DFT results

MEAM (force field) run on Fe13Mn3 in P4/mmm, (001) in-plane biaxial strain of -0.75% finished: volume = 11.8 Å³ per atom
DFT-PBE run on CN3Ti3W in P3m1, ε_[11-20] = +1%, uniaxial finished: volume = 10.3 Å³ per atom
DFT-PBEsol run on lithium metagermanate in Cmc2_1, (001) in-plane biaxial strain of -2.4% finished: volume = 10.3 Å³ per atom [measured: unstrained Li2GeO3 (Cmc21): volume = 10.66 Å³/atom (diffraction)]
DFT-r2SCAN run on C3Ta2Zr in P-3m1 finished: volume = 11.7 Å³ per atom
DFT-PBEsol run on Co6Ge3Si3Ti in P-6m2, at 6 GPa finished: volume = 11.6 Å³ per atom
DFT-PBE run on BST50 in Fm-3m finished: volume = 12.7 Å³ per atom
PET-OMat-S (machine-learned potential) run on L12 Ir3Zr in Pm-3m finished: volume = 15.7 Å³ per atom [measured: volume = 15.33 Å³/atom (diffraction)]
DFT-PBE run on HfZrSnO6 in P3m1 finished: volume = 11.2 Å³ per atom
WC run on PtCu4 in R-3m finished: volume = 12.3 Å³ per atom
DFT-PBE run on Hf2NbSc in Pmm2, (001) in-plane biaxial strain of +1.5% finished: volume = 21.9 Å³ per atom
GFN1-xTB (tight binding) run on Mo3ReS8 in P-6m2, at 1.5 GPa (remark: doubtful: it relaxed to a cell whose proportions differ from the given one's by over 8%) finished: volume = 17.3 Å³ per atom
DFT-PBEsol run on AgMgNiY2 in Cmmm, (100) in-plane biaxial strain of +1.5% finished: volume = 21.9 Å³ per atom